Computed values

When cubic Sc2AlTl [Fm-3m] is calculated with MS0, the ΔH_f is -0.39 eV atom⁻¹.
Experimentally, Sr2Sb2O2S3 (P21/c) has a band gap of 2.44 eV (powder, diffuse reflectance). When monoclinic Sr2Sb2O2S3 [C2/m] is calculated with PBEsol+D3(BJ), the calculated smallest valence-to-conduction band gap at the same k-point is 1.129 eV.
When orthorhombic SiGeO4 [Pnc2] is calculated with DFT (PBEsol), the average high-frequency dielectric constant is 4.014 and the directionally averaged long-wavelength refractive index is 2.003.
When orthorhombic Ga4PAs2Bi [Amm2] is calculated with r2SCAN+rVV10, the calculated bandgap is 0.00 eV.
When Sc4Zr2Cr2ON [I4/mmm] is calculated with DFT (r2SCAN) (remark: doubtful), the ΔH_f is -0.99 eV atom⁻¹.
When orthorhombic YErC4 [Cmmm] (at the lattice parameters of LaYC4) is calculated with PET-OMat-S (machine-learned potential) (remark: without LO-TO splitting), the maximum zone-center phonon frequency (no LO-TO splitting) is 1582 1/cm.
We ran hybrid DFT (HSE06) on InNbO4 [P21212] and found that its calculated smallest valence-to-conduction band gap at the same k-point is 3.856 eV.
We ran r2SCAN+D3(BJ)-ATM+SOC on orthorhombic LiTlSSe [I2_12_12_1] (remark: doubtful: it includes the strain energy of another functional's geometry) and found that its ΔH_f is -0.77 eV atom⁻¹.
We ran PET-OMat-S (machine-learned potential) on hexagonal SrNiCuSi [P6_3mc] and found that its V/N is 19.2 A^3/atom.
When orthorhombic Fe9Sn2Si [Immm] is calculated with DFT (PBEsol), the average nearest-neighbor distance around Si (CN = 8) is 2.389 Å.
When orthorhombic BaCaSn2O6 [Imm2] is calculated with SevenNet-0+D3(BJ) (machine-learned potential), the lowest zone-center optical phonon frequency (negative if imaginary) is -92.16 1/cm.
When orthorhombic Cs2ZnO2 [Ibam] is calculated with DFT (r2SCAN), the calculated bandgap is 2.57 eV.
We ran DFT (PBEsol) on hexagonal BaRh2Cu3 [P6/mmm] and found that its lowest zone-center optical phonon frequency (negative if imaginary) is 72.81 1/cm.
We ran r2SCAN-L on monoclinic TaAu5 [C2/m] (+3% isotropic strain within the (001) plane) and found that its calculated bandgap is 0.00 eV.
When monoclinic Cs5F4I [C2/m] is calculated with PET-MAD-S 1.6 (machine-learned potential), the ΔH_f is -2.64 eV atom⁻¹.
When Mg4STe3 [Amm2] is calculated with DFT (r2SCAN), the ΔH_f is -1.17 eV atom⁻¹.
When RuPt2Cd [P4/mmm] is calculated with PET-OMAD-S (machine-learned potential), the elastic stiffness constant C44 is 69.98 GPa, the ν (Hill average) is 0.323, the longitudinal wave velocity of the polycrystalline aggregate is 4.433 km s⁻¹, the transverse elastic wave velocity in the polycrystal is 2.268 km s⁻¹ and the elastic-constant Debye temperature T_D is 304.0 K.
When trigonal GaAlBP3 [P3m1] is calculated with DFT (PBEsol), the lowest zone-center optical phonon frequency (negative if imaginary) is 81.06 1/cm.
We ran hybrid DFT (HSE06) on orthorhombic ZnHOF [Pmn2_1] (remark: doubtful: it includes the strain energy of another functional's geometry) and found that its E − E(R3m) is 8.28 meV atom⁻¹.
When monoclinic MgCd4Te3S2 [Cm] is calculated with DFT (r2SCAN), the ΔH_f is -0.76 eV atom⁻¹.
We ran r2SCAN+D3(BJ) on trigonal Mg2H2O3 [P-3m1] (under uniaxial strain of -2% in the [11-20] direction) (remark: without LO-TO splitting) and found that its maximum zone-center phonon frequency (no LO-TO splitting) is 3893 1/cm.
We ran MS1 on hexagonal Zr2NbB6 [P6/mmm] and found that its ΔH_f is -0.89 eV atom⁻¹.
We ran DFT-LDA on monoclinic AgBi3O6 [P2/m] (remark: without LO-TO splitting) and found that its maximum zone-center phonon frequency (no LO-TO splitting) is 589 1/cm.
We ran hybrid DFT (HSE06) on LiYS2 [I41/amd] (+0.8% biaxial strain in the (001) plane) and found that its calculated smallest valence-to-conduction band gap at the same k-point is 2.944 eV.